{"compound": "Ga2MgSe3Te", "space_group": "No. 5", "method": "HSE06", "theoretical energy band gap [eV]": 2.32}
{"compound": "rhodium boride Rh2B", "space_group": "No. 58", "system": "at a pressure of 4 GPa", "method": "WC", "theoretical energy band gap [eV]": 0.00}
{"compound": "CuSrSF", "space_group": "No. 129", "method": "HSE06", "theoretical energy band gap [eV]": 3.07, "observed": "band gap = 3.1 eV"}
{"compound": "AlGaSSe2", "space_group": "Imm2", "method": "HSE06", "theoretical energy band gap [eV]": 2.91}
{"compound": "Pb3ZnSSe3", "space_group": "Cm", "system": "on the lattice of Pb3CdSSe3", "method": "HSE06", "theoretical energy band gap [eV]": 1.22}
{"compound": "lead oxide Pb3O4", "space_group": "No. 55", "system": "-0.5% biaxial strain parallel to (001)", "method": "HSE12s", "theoretical energy band gap [eV]": 2.04, "observed": "unstrained Pb3O4 (P42/mbc): band gap = 2.1 eV (powder, optical)"}
{"compound": "sodium yttrium oxide NaYO2", "space_group": "No. 166", "method": "DSH", "theoretical energy band gap [eV]": 7.42}
{"compound": "chromium platinum fluoride CrPtF6", "space_group": "No. 2", "system": "NM calculation", "method": "PBEsol", "theoretical energy band gap [eV]": 0.00}
{"compound": "CuH4WNTe4", "space_group": "No. 82", "method": "HSE06+D3", "theoretical energy band gap [eV]": 1.16}
{"compound": "SiO2", "space_group": "No. 40", "system": "at a pressure of 8 GPa", "method": "HSE06", "theoretical energy band gap [eV]": 8.18, "observed": "SiO2 (phase not stated) at ambient pressure: band gap = 9.0 eV (300 K)"}
{"compound": "UCdO4", "space_group": "R-3m", "method": "DD-RSH-CAM", "theoretical energy band gap [eV]": 4.53}
{"compound": "V2Au", "space_group": "C2/m", "system": "+1% biaxial strain in the (100) plane, other dimensions held", "method": "HSE06", "theoretical energy band gap [eV]": 0.00}
{"compound": "tin platinum sulfide SnPtS4", "space_group": "No. 156", "system": "-3% biaxial strain parallel to (0001)", "method": "B3LYP", "theoretical energy band gap [eV]": 2.09}
{"compound": "Nd-Pd-Sn compound NdPd2Sn2", "space_group": "No. 139", "system": "uniaxial [100] strain of -1%", "method": "HSEsol", "theoretical energy band gap [eV]": 0.00}
{"compound": "C7H6FN3O4S2", "space_group": "No. 1", "system": "+1.2% biaxial strain parallel to (001)", "method": "revTPSS", "theoretical energy band gap [eV]": 3.67}
{"compound": "PbGe8C", "space_group": "No. 160", "method": "r2SCAN", "theoretical energy band gap [eV]": 0.00}